Simulation summary

- tetragonal Pt2Si, pressure: 5 GPa: r²SCAN density of states within about 0.2 eV of the Fermi energy 0.238 states/eV per atom, mean Fermi velocity ⟨vF⟩ 10.98 10⁵ m/s
- LaTe in P6_3/mmc: LDA (remark: doubtful) density of states within about 0.2 eV of the Fermi energy 0.682 states/eV per atom
- ordered MoGe0.5Si0.5 in Fm-3m: GGA-PBEsol density of states within about 0.2 eV of the Fermi energy 1.139 states/eV per atom, mean Fermi velocity ⟨vF⟩ 4.423 10⁵ m/s, polarization-averaged intraband plasma energy 7.825 eV, direction-averaged ρλ 4.285 10⁻¹⁶ Ω m²
- Os in P6_3/mmc, pressure: 6 GPa: r²SCAN volume per atom 14 A^3/atom [measured: Os (P63/mmc) at ambient pressure: volume 13.98 Å³/atom (diffraction)]
- Ga2S3 in R-3c, in the In2S3 lattice: GGA-PBEsol (remark: doubtful) density of states within about 0.2 eV of the Fermi energy 0.026 states/eV per atom
- NbWCo6 in P-6m2: r²SCAN density of states within about 0.2 eV of the Fermi energy 0.891 states/eV per atom, modulus of rigidity (Hill average) 144.9 GPa, modulus of elasticity (Hill average) 371.8 GPa, elastic tensor component C11 487.4 GPa, elastic tensor component C12 194.8 GPa, elastic tensor component C13 166.9 GPa
- ZrVC2 in P4/mmm: r²SCAN Debye temperature derived from elastic moduli 795.0 K
- B2 YIr in Pm-3m: PBEsol+SOC (remark: doubtful: the k-mesh, or the interpolation on it, may be too coarse) density of states within about 0.2 eV of the Fermi energy 0.217 states/eV per atom, mean Fermi velocity ⟨vF⟩ 2.133 10⁵ m/s
- Na3As-type Na3P, +1% isotropic strain within the (0001) plane: r²SCAN (remark: without LO-TO splitting) top zone-centre optical mode 231 cm^-1
- TlBiSe2 in R-3m: PET-OMAD-S (machine-learned potential) volume per atom 29 A^3/atom
- B1 PbTe: GGA-PBEsol length of lattice vector a 6.442 Å, mass per unit volume 8.317 g/cm³, average nearest-neighbor distance 3.221 Å, min. Te–1NN distance 3.221 Å, first-shell Te bond distance (max.) 3.221 Å [measured: a = 6.452 Å (300 K), density 8.16 g/cm³ (altaite, 293 K)]
- InP, -1% isotropic strain within the (110) plane: vdW-DF-cx strain-induced change in total energy 2.073 meV per atom, mean in-plane stress σ∥ (positive = tensile) -1.258 GPa
- antifluorite Be2C, +1.5% isotropic strain within the (001) plane: PET-OMat-S (machine-learned potential) κl,avg (300 K) 90.40 W/m·K, κ_lat ⊥ c at room temperature 92.07 W/m·K, lattice thermal conductivity κL along c at room temperature 87.04 W/m·K, directionally averaged lattice thermal conductivity at room temperature without isotope scattering 91.46 W/m·K [measured: unstrained Be2C (CaF2 type, Fm-3m): thermal conductivity 21 W/(m K); unstrained Be2C (cubic, Fm-3m): thermal conductivity 21 W/(m K) (293 K)]
- GaAl2P2Sb in P3m1: GGA-PBEsol lowest zone-centre optic mode frequency (negative when imaginary) 56.39 cm^-1, κl,avg (300 K) 23.77 W/m·K, κ_lat ⊥ c at room temperature 29.26 W/m·K, lattice thermal conductivity κL along c at room temperature 12.81 W/m·K, directionally averaged lattice thermal conductivity at room temperature without isotope scattering 24.01 W/m·K
- H-phase Ti2AlC, +3% isotropic strain within the (0001) plane: CHGNet 0.3.0 (machine-learned potential) volume per atom 14 A^3/atom
- TiS in P63/mmc: GGA-PBEsol B0 154 GPa
- NbVC2 in P-6m2: GGA-PBE density of states within about 0.2 eV of the Fermi energy 0.580 states/eV per atom, mean Fermi velocity ⟨vF⟩ 4.406 10⁵ m/s
- C15 LaMg2 in Fd-3m: GGA-PBEsol resistivity ρ at 300 K 64 uOhm cm
- zinc-blende AlP in F-43m: GW (G0W0 from PBEsol) theoretical direct band gap 4.169 eV [measured: smallest direct gap 3.62 eV (experimental value from Madelung's handbook)]
- hexagonal diamond Si in P6_3/mmc, uniaxial strain ε = +1.5% along [11-20]: SCC-DFTB (tight binding) strain-induced change in total energy 2.265 meV per atom, axial stress under uniaxial loading (tensile positive) 2.368 GPa
- InAl2N3 in I-4m2: GGA-PBEsol elastic tensor component C33 233.6 GPa, elastic tensor component C44 123.0 GPa, isotropic Poisson ratio (VRH) 0.287, empirical Vickers hardness estimate 13.28 GPa, polycrystalline P-wave velocity 7.779 km s⁻¹, transverse sound velocity vt of the polycrystalline aggregate 4.248 km s⁻¹
- H2CdO2 in P-3m1, +2% isotropic strain within the (0001) plane: PBE+D3(BJ) length of lattice vector a 3.612 Å, unit-cell edge length c 4.497 Å, mass per unit volume 4.785 g/cm³, average nearest-neighbor distance 1.244 Å, out-of-plane strain normal to (0001) -1.704 % [measured: unstrained H2CdO2 (CdI2 type, P-3m1): a = 3.48, c = 4.67 Å; unstrained H2CdO2 (trigonal, P-3m1): density 4790 kg/m³ (288 K)]
- VNbC in P3m1: LDA+SOC theoretical band gap 0.0 eV
- ordered Ga0.5Sc0.5N in R3m: GGA-PBEsol theoretical band gap 2.2 eV